{"compound": "B1 magnesium oxide", "experimental value": "band gap 7.8 eV (rock-salt, approximate)", "method": "GW (G0W0@LDA)", "computed band gap [eV]": 7.5}
{"compound": "CuAu-ordered GaAlN2", "space_group": "P-4m2", "system": "+2.4% biaxial strain in the (001) plane", "method": "PBE+D3(BJ)", "computed band gap [eV]": 2.8}
{"compound": "AgCuTi2", "space_group": "P3m1", "method": "PBEsol", "computed band gap [eV]": 0.0}
{"compound": "Ni3O", "space_group": "P6322", "method": "r2SCAN", "computed band gap [eV]": 0.0}
{"compound": "In2AlSb3", "space_group": "P3m1", "method": "PBE0", "computed band gap [eV]": 1.4}
{"compound": "TiNbC2", "space_group": "P4/mmm", "system": "1 + 1 superlattice", "method": "PBEsol", "computed band gap [eV]": 0.0}
{"compound": "cubic perovskite cesium calcium fluoride", "space_group": "Pm-3m", "system": "at 6 GPa", "method": "r2SCAN", "computed band gap [eV]": 8.6}
{"compound": "YAlN2", "space_group": "P3m1", "method": "GW (G0W0@PBE)", "computed band gap [eV]": 2.7}
{"compound": "AlBN2", "space_group": "P-4m2", "system": "+2% biaxial strain in the (110) plane", "method": "GW (G0W0@PBEsol)", "computed band gap [eV]": 4.5}
{"compound": "BN (boron nitride)", "space_group": "P-6m2", "system": "+3% biaxial strain in the (0001) plane, other dimensions held", "experimental value": "unstrained BN (P-6m2): optical gap 6.04 eV (deep-UV cryogenic micro-photoluminescence of the exciton)", "method": "GW (G0W0@PBE)", "computed band gap [eV]": 5.7}
{"compound": "cubic cadmium telluride", "system": "+1.6% uniaxial strain along [110]", "experimental value": "unstrained CdTe (sphalerite, F-43m): band gap 1.5 eV (at Γ)", "method": "PBE+D4", "computed band gap [eV]": 0.7}
{"compound": "KLiTe", "space_group": "P4/nmm", "system": "+2% uniaxial strain along [001]", "method": "GW (G0W0@PBE)", "computed band gap [eV]": 3.9}